HgZn2SSe2 (Cm) was studied in Stillinger-Weber (force field), where its volume equals 23.5 Å3/atom. Pd6CuAg3Sb2 (Cm) was studied in PET-OMAD-S (machine-learned potential), where its volume equals 15.8 Å3/atom. Within r²SCAN+D3(BJ)-ATM, In4GaP2As3 (C2) is found to have a volume of 25.8 Å3/atom. La4In3 (R-3) was studied in PBEsol, where its volume equals 29.7 Å3/atom. Within r2SCAN, Sc2Fe3Cu (P63/mmc) is found to have a volume of 14.7 Å3/atom. Within PET-OMAD-S (machine-learned potential), Ag2AsS3 (Imm2) is found to have a volume of 21.6 Å3/atom. Within PET-OMat-S (machine-learned potential), Pb4GeTe5 (I4) is found to have a volume of 34.3 Å3/atom. Sc2Pd4ZnIn (R-3m) was studied in PET-OMAD-S (machine-learned potential), where its volume equals 16.2 Å3/atom. CuInSe2 (C2) was studied in r²SCAN+D3(BJ), where its volume equals 23.3 Å3/atom. Experimentally, CuInSe2 (I-42d) has a volume of 24.30 Å³/atom (293 K, diffraction). Sc2Co3RhSn2 (Fmmm) was studied in HSE06, where its volume equals 15.9 Å3/atom. Within r2SCAN, Hf3Co2Si2Ge (Cmc21) is found to have a volume of 15.2 Å3/atom. Within HSE06, rhombohedral BaTiO3 is found to have a volume of 12.9 Å3/atom. As measured, it has a volume of 12.84 Å³/atom (diffraction). H2HgNBr (Pmma) was studied in LDA, where its volume equals 15.1 Å3/atom. Within SOGGA, Hf4Zr3Ti3CuRh (R3m) is found to have a volume of 18.8 Å3/atom. Within MACE-MPA-0 (machine-learned potential), Ti2WRu (P4/mmm) is found to have a volume of 15.3 Å3/atom. Within r²SCAN+D3(BJ), Zr4Se3Te5 (Pm) is found to have a volume of 29.0 Å3/atom. Within PET-MAD-S 1.6 (machine-learned potential), In2Ga2STe3 (Cm) is found to have a volume of 26.0 Å3/atom. Within PET-MAD-S 1.6 (machine-learned potential), rock-salt LaTe (Fm-3m) is found to have a volume of 33.5 Å3/atom. Experimentally, it has a volume of 33.11 Å³/atom (diffraction). Within r2SCAN, Hf2ZnN (Cmcm) is found to have a volume of 15.5 Å3/atom. FeCoNi3 (I4mm) was studied in EAM (force field), where its volume equals 11.1 Å3/atom. Within r2SCAN, CaPtP (Pmc21) is found to have a volume of 19.7 Å3/atom. Within MS0, CmCl3 (P63/m) is found to have a volume of 25.1 Å3/atom. Ag2ZnSiO4 (I-4) was studied in r2SCAN, where its volume equals 12.9 Å3/atom. When Ag2ZnSiO4 (Pc) is measured, the volume is 12.98 Å³/atom (diffraction). HfTi2SiO8 (Cmmm) was studied in r2SCAN, where its volume equals 10.2 Å3/atom. Within PBEsol, MnNi2Cu (I4/mmm) is found to have a volume of 11.0 Å3/atom. Within r2SCAN, W3Ta2MoAl2 (Pm) is found to have a volume of 15.9 Å3/atom. Within PBEsol, CaIr2GaSi (P4/nmm) is found to have a volume of 17.0 Å3/atom. Within PBEsol, Zr2SbO2 (Fmmm) (remark: doubtful: it relaxed to a cell whose proportions differ from the given one's by over 8%) is found to have a volume of 15.3 Å3/atom. Within PBEsol, Y6PbGeC2 (Fm-3m) is found to have a volume of 22.3 Å3/atom. MoCrAs4 (Cm) was studied in r²SCAN+rVV10, where its volume equals 15.9 Å3/atom. SrLa3LiMg (I4/mmm) was studied in PET-OMat-S (machine-learned potential), where its volume equals 35.4 Å3/atom. ZrNb2WS8 (Pmm2) was studied in GFN1-xTB (tight binding) (remark: doubtful: it relaxed to a cell whose proportions differ from the given one's by over 8%), where its volume equals 17.7 Å3/atom.